Simulation summary

crystal	space group	experiment	functional	volume per atom [Å³ per atom]
rhombohedral CdGePAs	R3m	-	MACE-MPA-0 (machine-learned potential)	26.2
trigonal CaSbAsO₆	P312	-	MACE-MPA-0+D3(BJ) (machine-learned potential)	12.6
cubic ordered Cd₀.₂₅Hg₀.₇₅Te	P4̄3m	-	r2SCAN	35.5
orthorhombic Cs₂Pt₃Se₄	Fmmm	-	MACE-MPA-0 (machine-learned potential)	31.3
monoclinic NaAuO₂	C2/m	-	MACE-MPA-0 (machine-learned potential)	14.3
Na2HgSI	P4/mmm	-	WC	29.8
orthorhombic HInO₂	Pmn2₁	volume 9.80 Å³/atom (diffraction)	LDA	9.5
tetragonal ordered Mg₀.₅Zn₀.₅O	P4/mmm	-	rigid-ion Morse (force field)	9.3
Hf2Cd	I4/mmm	-	MACE-MPA-0 (machine-learned potential)	22.1
ε-Ag₃Sn	Pmmn	volume 18.49 Å³/atom (diffraction)	MACE-MPA-0 (machine-learned potential)	19.5
Nb4C3N	Pm-3m	-	rVV10	11.6
ZnSc2O4	Fd-3m	-	MACE-MPA-0+D3(BJ) (machine-learned potential)	12.0
Th4AsP3Te4	I-42m	-	PBEsol	25.6
monoclinic In₃AlGaN₂As₃	Cm	-	MACE-MPA-0 (machine-learned potential)	20.6
cubic AgTe₃	Im3̄m	AgTe3 (R3m): volume 28.44 Å³/atom (diffraction)	MACE-MPA-0 (machine-learned potential)	29.0
orthorhombic TiNbGe₄	F222	-	PBEsol	15.7